First-principles data

compound & space group & system & functional & remark & result & expt. \\
\hline
Ti2WNi & P4/mmm & (110) surface, 8.8 Å film & DFT-PBEsol & - & surface energy 2.50 J/m2 & - \\
tetragonal Hf₅Te₄ & I4/m & Cl-for-Te substitution, 1 in 12 & DFT-PBEsol & - & density of states within about 0.4 eV of the Fermi level 0.526 states/eV per atom & - \\
triclinic MnAg₃P₂O₈ & P1̄ & neutral O self-interstitial, 42-atom cell & DFT-PBEsol & doubtful & calculated widest gap near the Fermi level 0.480 eV & - \\
monoclinic TiPb₃O₅ & P2₁ & Al-for-Pb substitution (site 2 of 3), 1 in 12 & DFT (r2SCAN) & - & net spin moment of the cell 1 μB & - \\
monoclinic ZnCd₂Te₃ & C2 & (100) surface, 13.5 Å film & GAM & doubtful: it includes the strain energy of another functional's geometry & surface energy 0.18 J/m2 & - \\
tetragonal Pd₅Se₈ & I4̄m2 & neutral Pd-on-Se antisite (3-fold site), 26-atom cell & r2SCAN+SOC & - & density of states within about 0.4 eV of the Fermi level 0.436 states/eV per atom & - \\
monoclinic Sb₂AsS₂ & C2/m & Ga-for-Sb substitution (3-fold site), 1 in 12 & PET-MAD-S 1.6+D3(BJ) (machine-learned potential) & - & substitution energy 0.02 eV & - \\
monoclinic MoVSb₄ & Cm & - & HSE12s & - & density of states within about 0.4 eV of the Fermi level 0.306 states/eV per atom & - \\
orthorhombic W₆Ta₅Ti & Immm & - & vdW-DF2 & doubtful: it includes the strain energy of another functional's geometry & formation energy -0.03 eV/atom & - \\
monoclinic Zn₆S₅Se & C2 & neutral Se self-interstitial, 36-atom cell, from the pure elements & DFT-PBEsol & - & formation energy 2.66 eV & - \\
tetragonal Al₂AgCo & I4̄m2 & - & DFT (LDA) & - & density of states within about 0.2 eV of the Fermi level 0.406 states/eV per atom; mean Fermi velocity 4.761 10⁵ m/s & - \\
monoclinic LiH₄AsCO₃ & P2₁/c & - & HSE06+D3 & - & density 2.327 g/cm³; mean distance to the nearest neighbour 1.321 Å; lattice constant a 9.544 Å; lattice constant b 4.637 Å; lattice constant c 9.473 Å; β of the conventional cell 96.58 ° & - \\
tetragonal Tl₂CuAgCl₆ & I4/mmm & neutral Cl-site vacancy (site 2 of 2), 30-atom cell, from the pure elements & PET-MAD-S 1.6 (machine-learned potential) & doubtful: the cell's symmetry or starting geometry may have kept it from a lower structure & formation energy 0.97 eV & - \\
orthorhombic copper germanium selenide & - & (010) surface, 11.7 Å film & DFT (r2SCAN) & - & work function 4.78 eV & - \\
orthorhombic Cu₂AgInCo & Cmcm & - & hybrid DFT (HSE06) & - & magnetic moment 0.36 μB/atom & - \\
orthorhombic RhCr & Cmmm & - & DFT-PBEsol & without LO-TO splitting & highest zone-center phonon 323 cm-1 & - \\
Sc3Se2S & Immm & (100) surface, 3.7 Å film & r2SCAN+SOC & - & work function 3.19 eV & - \\
monoclinic FeNaS₂O₈ & C2/m & - & DFT (r2SCAN) & not the ground state & lattice constant a 8.021 Å; lattice constant b 5.203 Å; lattice constant c 7.080 Å & a = 8.02, b = 5.14, c = 7.18 Å (on the paper's own axes) \\
tetragonal La₂AsSe & I4₁/amd & - & DFT-PBEsol & - & lowest optical phonon at the zone centre (negative if imaginary) 74.89 cm⁻¹ & - \\
hexagonal gallium telluride & - & Pd-for-Ga substitution, 1 in 16 & SG4 & doubtful: it includes the strain energy of another functional's geometry & substitution energy 1.00 eV & - \\
cubic Zn₂Pu & Fd3̄m & W-for-Pu substitution, 1 in 8 & r2SCAN+SOC & - & density of states within about 0.4 eV of the Fermi level 1.052 states/eV per atom; net spin moment of the cell 37.29 μB; largest spin moment on one atom 5.152 μB; largest orbital moment on one atom, in size 1.473 μB & - \\
tetragonal AlMoTi₂ & P4/mmm & neutral Ti-site vacancy, 32-atom cell & DFT-PBEsol & - & density of states within about 0.4 eV of the Fermi level 0.811 states/eV per atom & - \\
tetragonal ordered Sn₀.₂Ge₀.₈ & I4₁/a & (101) surface, 9.9 Å film, hydrogen-capped & DFT-PBEsol & - & surface energy relative to the bulk and H2 molecules 0.425 J/m² & - \\
rhombohedral Cr₂SrRb₂O₈ & R3̄m & - & hybrid DFT (HSE06) & - & volume 16.3 Å³/atom & - \\
6H-zinc sulfide & P6₃mc & Te-for-S substitution (site 1 of 3), 1 in 24 & hybrid DFT (HSE06) & - & calculated widest gap near the Fermi level 2.739 eV; calculated gap between filled and empty levels 2.739 eV & undoped ZnS (6H, P63mc): band gap 3.84 eV \\
tetragonal In₂NiTe₄ & I4̄ & Pt-for-Ni substitution, 1 in 5 & PET-OMat-S (machine-learned potential) & - & substitution energy 0.03 eV & - \\
tetragonal Hg₂SiTe₄ & I4̄2m & - & r2SCAN+rVV10+SOC & - & hole mass (harmonic mean over directions) 0.159 m_e & - \\
tetragonal Hf₂SiAsTe₂ & P4̄m2 & - & DFT (r2SCAN) & - & density of states within about 0.2 eV of the Fermi level 0.215 states/eV per atom & - \\
CaCuO2 & P4/mmm & neutral Li interstitial, 32-atom cell & DFT-PBEsol & - & density of states within about 0.4 eV of the Fermi level 0.162 states/eV per atom & - \\
Pt2Ni2CuRu3 & I4mm & - & rVV10 & doubtful: it includes the strain energy of another functional's geometry & energy of mixing from PtNiCu2 and PtNiRu2 in the P4mm structure 107.1 meV/atom & - \\
magnesium metasilicate post-perovskite & Cmcm & Pb-for-Si substitution, 1 in 6 & DFT-PBEsol & - & calculated widest gap near the Fermi level 2.424 eV; calculated gap between filled and empty levels 2.424 eV & undoped MgSiO3 (enstatite, Pbca): band gap 8.8 eV (300 K, normal-incidence specular reflectance) \\
rhombohedral Sn₂FeLiO₆ & R3 & - & LDA+U & - & magnetic moment 0.50 μB/atom & - \\